We ran RPBE on Zr8O2N3(01-12) (R-3m, rhombohedral) and found that its E_ads(H) from RPBE is -0.68 eV, its E_ads(O) from RPBE is -2.65 eV and its RPBE adsorption energy difference E_ads(H) − E_ads(O) is 1.97 eV. We ran r2SCAN on Ca3MgO4 (Cmmm, orthorhombic) and found that its enthalpy of formation is -3.07 eV per atom. When gamma-trititanium pentaoxide (C2/c, monoclinic) is calculated with HSE06, the calculated direct gap Eg^dir is 0.81 eV. As measured, Ti3O5 (C2/m) has a band gap of 0.3 eV (single crystal, 295 K, onset of optical conductivity from polarized reflectivity). We ran r2SCAN+rVV10 on In4Se5S (C2/m, monoclinic) and found that its net magnetization is 0.00 μB/atom. When SnGeO4 (I41md, tetragonal) is calculated with r2SCAN (remark: no self-trapped carrier was found), the stabilization energy due to electron self-trapping is 0.00 eV and the electron self-trapping energy at a metal or metalloid site is 0.00 eV. We ran r2SCAN on Nb3Ir(100) (Pm-3n, cubic) and found that its adsorption energy of the undissociated CH4 molecule with the r²SCAN meta-GGA is -0.24 eV. We ran r2SCAN on SrRh2B2 (Fddd) and found that its bulk modulus B is 152 GPa. We ran r2SCAN+rVV10 on niobium(IV) telluride (P63/mmc, hexagonal) and found that its cell volume per atom is 27.9 A^3/atom. Experiment gives NbTe2 (C2/m) a volume of 26.20 Å³/atom (diffraction). When CrVO3 (R3c, rhombohedral) is calculated with r2SCAN+U+rVV10, the enthalpy of formation is -2.45 eV per atom. When BaCaTi2O6 (Amm2) is calculated with r2SCAN, the density is 4.81 g/cm3, the formation energy ΔEcp relative to the most competing phases is 30 meV per atom and the energy of cohesion is 6.44 eV per atom. We ran r2SCAN on the (221) surface of A15 W3Si (Pm-3n) and found that its E_surf is 2.98 J/m2. We ran r2SCAN on CaNiIn4(112) (Cmcm, orthorhombic) (remark: on (112), N next to Ca and Ni, H to Ni) and found that its activation barrier Ea for NH3(ads) dissociation calculated with the r2SCAN functional is 0.90 eV, its ΔE‡_diss from NH3(g) (r²SCAN) is 0.00 eV and its r2SCAN TS energy for NH3 dissociation relative to the gas-phase molecule and clean surface is 0 eV. We ran r2SCAN on Mo3CoB3 (Cmcm) and found that its density is 8.84 g/cm3, its formation energy ΔEcp relative to the most competing phases is -6 meV per atom, its energy of cohesion is 6.21 eV per atom and its density of states at the Fermi energy is 0.46 per eV per atom. When GaGeS3 (P-31m, trigonal) is calculated with r2SCAN+rVV10, the shear modulus G is 19 GPa and the Young's modulus is 48 GPa. When chalcopyrite copper indium disulfide (no spin) is calculated with r2SCAN, the density is 4.76 g/cm3 and the energy of cohesion is 3.68 eV per atom. When CuInS2 (roquesite, chalcopyrite type, I-42d) is measured, the density is 4.74 g/cm³ (from X-ray cell). We ran r2SCAN on the (0001) surface of Zr3ON (R-3) and found that its adsorption energy E_ads of F at the r2SCAN level is -2.932 eV. We ran an optimally tuned hybrid (PBE-based, with a spin-orbit correction) on Mg2CdZn2Se5 (I-4m2, tetragonal) and found that its calculated optimally tuned hybrid-functional separation between the lowest direct gap and the fundamental gap is 0.00 eV. When EuZn5(0001) (P6/mmm, hexagonal) is calculated with r2SCAN+rVV10, the E_surf is 1.41 J/m2. When LiNdGeO4 (Pbcn, orthorhombic) is calculated with r2SCAN, the enthalpy of formation is -2.68 eV per atom. When Gd5Bi3 (P63/mcm) is calculated with r2SCAN+rVV10, the average energy of a set of vacancies is 1.06 eV. When Lu2Mo4O15 (P21/c) is calculated with r2SCAN, the cell volume per atom is 15.4 A^3/atom. We ran r2SCAN on Nb2SiC (P63/mmc, hexagonal) and found that its enthalpy of formation is -0.61 eV per atom. We ran the study of doping limits (r2SCAN, against HSE06's band edges) on In4AsP3 (Amm2) and found that its n-type doping limit below the CBM is -0.98 eV, its p-type pinning level E_pin − E_VBM is -0.47 eV and its lower of the n-type and p-type doping limits is -0.98 eV. We ran r2SCAN on MgSnP2(100) (I-42d, tetragonal) and found that its E_surf is 0.86 J/m2.